How well do first-principles methods describe NH4SbCl6 (C2/c)?

### Volume
| source | value | notes |
|---|---|---|
| r2SCAN+rVV10 | 18.1 Å³/atom | calculated |
| r2SCAN+D4 | 18.51 Å³/atom | calculated |
| expt. | 18.47 Å³/atom | diffraction |